| Crystal | Symmetry | Case | experiment | Theory | Remark | Result |
|---|---|---|---|---|---|---|
| chromium telluride Cr₃Te | Fm3̄m, #225 | (110) slab, t_film = 4.2 Å | - | LDA | - | E_vac − EF 4.39 eV |
| HfZrS₂Te₂ | P3m1, #156 | neutral Hf-on-Zr antisite, relative to the pure elements, supercell of 24 atoms | - | PBE+D3(BJ) | - | formation energy 0.10 eV |
| SnSi₂Ge₃ | P3m1, #156 | (112̄0) slab, 8.0-Å-thick slab passivated with hydrogen | - | r²SCAN | - | IP 4.67 eV |
| Y2ScInN4 | R-3m | (11-20) surface, 8.4 Å film | - | PBE | - | calculated band gap 0.60 eV |
| CuAu-ordered Ga₂AsP | - | - | - | PBE+D3(BJ) | - | maximum phonon frequency at Γ (simulation cell) 353.9 cm⁻¹; mixing enthalpy with respect to F4̄3m GaAs and F4̄3m GaP 7.444 meV per atom |
| RbKGeF₆ | P3m1, #156 | - | - | HSE06@PBE | - | calculated lowest direct bandgap 8.118 eV |
| cadmium metastannate (CdSnO₃) | C2/m, #12 | neutral missing Cd atom, relative to the pure elements, supercell of 30 atoms | - | WC | doubtful: it includes the strain energy of another functional's geometry | formation energy 5.31 eV |
| silver (Ag) | - | (101̄0) slab, ~7 Å thick, outermost Ag replaced by Au | - | LDA (VWN) | doubtful | D(E) averaged from about 0.2 eV below to about 0.2 eV above EF 0.265 states/eV per atom |
| SnGe₂Si₅ | R3m, #160 | neutral interstitial Si, relative to the pure elements, supercell of 32 atoms | - | r²SCAN | doubtful: it includes the strain energy of another functional's geometry | formation energy 3.53 eV |
| NaLiTiMoO₆ | R3, #146 | - | - | PBEsol | - | maximum phonon frequency at Γ (simulation cell) 892.2 cm⁻¹; mixing enthalpy with respect to R3 Li₂TiMoO₆ and R3 Na₂TiMoO₆ 16.88 meV per atom; hole effective mass (harmonic mean over directions) 2.550 m0 |
| intermetallic MnZn | Pm3̄m, #221 | (110) slab, t_film = 4.2 Å | - | LDA | doubtful: it includes the strain energy of another functional's geometry | E_surf 1.98 J/m² |
| Pt₃TeS₃Se₂ | Cm, #8 | In at the Pt position (next to 3 S, 1 Se and 2 Te), substitution level 1/9 | - | PBE | - | D(E) averaged from about 0.4 eV below to about 0.4 eV above EF 0.223 states/eV per atom |
| MoSSe | - | ultrathin sheet | - | r²SCAN | - | IP 5.82 eV |
| CSi₃ | P3m1, #156 | - | - | PBEsol | - | D(E) averaged from about 0.2 eV below to about 0.2 eV above EF 0.195 states/eV per atom |
| Ti3Sn2Sb2 | C2/m | - | - | PBEsol | - | minimum distance between any two atoms 2.767 angstrom |
| intermetallic PtPd₂ | I4/mmm, #139 | (001) slab, t_film = 17.8 Å | - | PBE | - | D(E) averaged from about 0.2 eV below to about 0.2 eV above EF 2.133 states/eV per atom |
| indium aluminum phosphide In₃Al₂P₅ | R3m, #160 | (112̄0) slab, t_film = 4.1 Å | - | PBE | - | mean nearest-neighbor separation 2.413 angstrom; vertical distance between the film's topmost and bottommost nuclei 2.716 angstrom; minimum distance between any two atoms 2.303 angstrom |
| Nb2RhGa | Pmmm | (110) surface, 6.9 Å film | - | PW91 | - | D(E) averaged from about 0.2 eV below to about 0.2 eV above EF 0.817 states/eV per atom |
| magnesium orthogermanate (Mg₂GeO₄) | I4̄2d, #122 | - | Mg2GeO4 (Fd-3m): refractive index 1.769 (powder, at 589 nm, grain immersion in white light) | PBEsol | - | relative permittivity εr (electronic contribution, averaged over directions) 3.034; mean long-wavelength refractive index 1.742; birefringence (ne − no) -0.015 |
| potassium iron arsenide KFe₂As₂ | I4/mmm, #139 | - | - | PBE | - | magnetic moment 0.31 μ_B/atom |
| antiperovskite Mn₃GaC | - | - | ordered moment 1.54 μB (powder, for Mn, 150 K, neutron diffraction) | r²SCAN | - | maximum local spin moment 3.364 μB |
| Zn₄S₃Se | P3m1, #156 | (112̄0) slab, t_film = 3.8 Å | - | r²SCAN | - | calculated band gap 3.54 eV |
| intermetallic InAl₅ | C2/m, #12 | neutral missing In atom, periodic cell with 36 atoms | - | PBE | - | D(E) averaged from about 0.4 eV below to about 0.4 eV above EF 0.426 states/eV per atom |
| AlIn₃SbAs₃ | R3m, #160 | neutral Sb-on-Al antisite, periodic cell with 32 atoms | - | PBEsol | - | mean outward relaxation of the nearest neighbours around the defect 0.226 angstrom; maximum host-atom displacement 0.331 angstrom |
| CoAgCu2 | P-6m2 | (11-20) surface, 7.8 Å film | - | vdW-DF-C09 | - | D(E) averaged from about 0.2 eV below to about 0.2 eV above EF 0.732 states/eV per atom; spin polarisation near the Fermi level -45.82 %; maximum local spin moment 1.768 μB |
| Sb₄Se₃Te₃ | - | Cl at the Se position (6-fold site) in a sheet, substitution level 1/6 | - | r²SCAN | - | lattice parameter a 4.241 angstrom; cell length b 7.117 angstrom; vertical height h between the lowest and highest atoms 7.605 angstrom; average nearest-neighbor distance at the 6-coordinate dopant site 3.146 angstrom; ΔA_atom/A_atom 1.216 % |
| scheelite-type sodium perrhenate | - | (001) slab, t_film = 8.7 Å | - | optB88-vdW | - | calculated lowest direct bandgap 3.584 eV |
| mercury zinc selenide HgZnSe₂ | P6₃mc, #186 | (101̄0) slab, t_film = 3.6 Å | - | PBEsol | - | E_surf 0.24 J/m² |
| cubic cerium dioxide | - | Gd at the Ce position, substitution level 1/8 | - | PBE | - | lattice parameter a 5.465 angstrom; average nearest-neighbor distance at the 8-coordinate dopant site 2.393 angstrom; volume change per atom 0.102 % |
| zirconium vanadium selenide ZrVSe₄ | Pc, #7 | (010) slab, t_film = 12.6 Å | - | r²SCAN | doubtful: it includes the strain energy of another functional's geometry | E_surf 0.85 J/m² |
| silver indium telluride (AgInTe₂) | R3m, #160 | (112̄0) slab, t_film = 4.6 Å | - | PBE+D3(BJ) | - | conduction band minimum below the vacuum level 3.69 eV |
| chromium(II) fluoride (CrF₂) | P2₁/c, #14 | (010) slab, t_film = 11.6 Å | - | PBE+U | - | E_surf 0.86 J/m² |